[SevenNet-0 (machine-learned potential)] cubic Sc2GeSe4 (#227): volume = 26.6 Å³ per atom
[MACE-MPA-0 (machine-learned potential)] NiAgPd2Au2 (P3m1): volume = 16.2 Å³ per atom
[GGA-PBEsol] α-ThSi2-type LaSi2: volume = 21.0 Å³ per atom
[GGA-PBEsol] Sc2S (P63mc), at 2 GPa: volume = 19.4 Å³ per atom
[GGA-PBEsol] tetragonal CrAu6In (#123), FM spin arrangement: volume = 17.2 Å³ per atom
[HSE] tetragonal CoPt4Fe3 (#139) (remark: not the ground state; doubtful: the cells may be in different spin or electronic states, so their differences needn't come from the stated change): volume = 14.2 Å³ per atom
[r²SCAN] In8B2AsPSb8 (C222): volume = 29.8 Å³ per atom
[GGA-PBEsol] tetragonal Nb3Au2 (#139), -1% (001) biaxial strain: volume = 17.1 Å³ per atom [experiment: unstrained Nb3Au2 (I4/mmm): volume = 17.34 Å³/atom (diffraction)]